Calculated properties

SiGeO4 (space group Cmmm), neutral Si-on-Ge antisite, under -2.25% of biaxial strain in the (001) plane ({001} on the underlying tetragonal axes), 24-atom cell, from the pure elements
functional: PBEsol+D3(BJ)
remark: doubtful: it includes the strain energy of another functional's geometry
defect formation energy: -3.02 eV

Cs2PdBr4 (space group P4/mmm), Se substituting for Br, 1 in 16
functional: MACE-MPA-0 (machine-learned potential)
substitution energy: 1.86 eV

LiB₂C₄ (space group No. 38)
functional: DFT-PBEsol
formation energy: 0.00 eV/atom

wurtzite MgO (space group P63mc), (10-10) surface, 11.4 Å film
functional: HSE03
E_vac − E_VBM: 6.38 eV
observed: MgO (Fm-3m): ionisation energy = 9.1 eV (UPS)

HfSiO₄ (hafnium orthosilicate) (space group No. 216), (110)-oriented surface, 11.7 Å thick
functional: HSE06@PBE
theoretical bandgap energy: 2.53 eV
observed: bulk HfSiO4 (amorphous): band gap = 6.0 eV

HfZrSiO₆ (space group No. 1)
functional: HSE06@PBE
theoretical bandgap energy: 6.34 eV

VWCo₂Si₂ (space group No. 26)
functional: DFT-PBEsol
remark: without LO-TO splitting
highest phonon wavenumber at q = 0 (without LO–TO splitting): 478 cm^-1

TiSi (space group Cmmm), Hf substituting for Ti, 1 in 16
functional: DFT-PBEsol
lattice parameter a: 3.625 Å
b-axis length: 4.162 Å
lattice parameter c: 3.793 Å
average of the 12 shortest interatomic distances from the doping site: 2.790 Å
relative change in volume per atom: 1.365 %

orthorhombic germanium(II) sulfide, nanosheet, 4 monolayers
functional: DFT-r2SCAN
electron affinity χ: 3.59 eV
observed: GeS (Pnma): electron affinity = 4.11 eV (photoemission ionisation energy minus band gap)

half-Heusler ZrCoSb, Sn on the Sb site (Sn_Sb), on 1 of 8 sublattice sites
functional: mBJ
remark: doubtful: the moment doesn't fit the electron count, so bands are partly filled on this k-mesh
net spin magnetic moment per cell: 0.778 μB
maximum atom-resolved spin moment: 0.121 μB

Sn₂S₃Se (space group No. 156), I on the S site (I_S) (site 3 of 3), on 1 of 12 sublattice sites
functional: MACE-MPA-0+D3(BJ) (machine-learned potential)
substitution energy: 0.17 eV

TiNbN2 (space group I41/amd), Ta substituting for Nb, 10% Ta
functional: DFT-r2SCAN
remark: doubtful: the cells may differ in a second way, such as a distortion that only some of them made, so their differences needn't come from the stated change
average DOS within approximately ±0.4 eV of the Fermi level: 0.406 states/eV per atom

Hf₃P₂ (space group No. 62), W on the Hf site (W_Hf) (site 1 of 3), on 1 of 24 sublattice sites
functional: DFT-PBEsol
average DOS within approximately ±0.4 eV of the Fermi level: 0.462 states/eV per atom

Ag2CuSb (space group Pmn21)
functional: DFT-PBEsol
cell volume per atom: 17.3 A^3/atom

GeBiSbSe₄ (space group No. 160), neutral vacancy on the Sb sublattice (V_Sb), 28-atom cell, chemical potentials of the pure elements
functional: rev-vdW-DF2
defect formation energy: 1.56 eV

Li2SnN2 (space group P-3m1), (11-20) surface, 6.5 Å film
functional: PBE+D3(BJ)
electron affinity χ: 3.50 eV